First-principles data

| crystal | symmetry | case | expt. | functional | remark | top optical phonon [cm-1] |
|---|---|---|---|---|---|---|
| Cd5Se4Te | R3m | - | - | PET-MAD-S 1.6 (machine-learned potential) | without LO-TO splitting | 194 |
| CoRuNi16 | C2/m | - | - | MACE-MPA-0 (machine-learned potential) | without LO-TO splitting | 270 |
| ZrTi2Si3 | I4/mmm | - | - | SevenNet-l3i5 (machine-learned potential) | without LO-TO splitting | 421 |
| Mg2SnTe3 | P-3m1 | - | - | MACE-MPA-0 (machine-learned potential) | without LO-TO splitting | 230 |
| NiPtBi2O8 | P2/m | - | - | PET-OMat-S (machine-learned potential) | without LO-TO splitting | 642 |
| HgCdZnSe3 | Imm2 | - | - | PBEsol | without LO-TO splitting | 202 |
| SrOsF6 | R-3 | - | - | r²SCAN | without LO-TO splitting | 633 |
| SrAg2S2 | P-3m1 | - | - | PET-OMAD-S (machine-learned potential) | without LO-TO splitting | 261 |
| Hf8Ru3Pd | P4/mmm | - | - | r²SCAN | without LO-TO splitting | 184 |
| K3BBi2 | C2/c | - | - | PET-MAD-S 1.6 (machine-learned potential) | without LO-TO splitting | 797 |
| CeCo2Al3 | P6/mmm | - | - | SevenNet-0 (machine-learned potential) | without LO-TO splitting | 467 |
| CoRuP2 | P2_1/m | - | - | MACE-MPA-0 (machine-learned potential) | without LO-TO splitting | 409 |
| BiSbSTe2 | Imm2 | - | - | SevenNet-l3i5 (machine-learned potential) | without LO-TO splitting | 173 |
| Co6Pd2SiGe3 | P3m1 | - | - | PET-OMat-S (machine-learned potential) | without LO-TO splitting | 358 |
| Ta3Cr5 | P4/mmm | - | - | MACE-MPA-0 (machine-learned potential) | without LO-TO splitting | 262 |
| CuGaBr4 | I-4 | - | - | PBEsol | without LO-TO splitting | 267 |
| CdMnS2 | R3m | - | - | r²SCAN | not the ground state; without LO-TO splitting | 305 |
| Sn3PdNi12 | P4/mmm | - | - | MACE-MPA-0 (machine-learned potential) | without LO-TO splitting | 241 |
| SrCoIn | Pnma | - | - | PBEsol | without LO-TO splitting | 162 |
| Ti6IrBi | Pm-3 | - | - | PET-OMat-S (machine-learned potential) | without LO-TO splitting | 317 |
| Cs2TlBr3 | Immm | - | - | PET-OMat-S (machine-learned potential) | without LO-TO splitting | 82 |
| Mg2NiAg | Fm-3m | - | - | HSE12s | without LO-TO splitting | 272 |
| Mn5Fe2Pt7 | P4/mmm | - | - | PET-OMat-S (machine-learned potential) | not the ground state; without LO-TO splitting | 241 |
| CO2 (carbon dioxide) | P4_2/mnm | at 4 GPa | CO2 (alpha-CO2 (cubic), Pa-3): highest zone-centre phonon 2344 cm⁻¹ (film, 65 K, infrared transmission spectroscopy) | rVV10 | without LO-TO splitting | 2284 |